How well do first-principles methods describe Ni3In2S2 shandite?

Lattice constant c
- calculated, PBE: 13.64 Å
- calculated, PBEsol: 13.39 Å
- measured: 13.541 Å (powder XRD)
- measured: 13.53 Å (shandite, 300 K, hexagonal setting, X-ray diffraction)

Lattice constant a
- calculated, PBE: 5.433 Å
- calculated, PBEsol: 5.319 Å
- measured: 5.371 Å (293 K, X-ray diffraction)
- measured: 5.37 Å (shandite, 300 K, hexagonal setting, X-ray diffraction)
- measured: 5.375 Å (shandite, rhombohedral, 300 K, hexagonal setting, powder XRD)
- measured: 5.365 Å (powder XRD)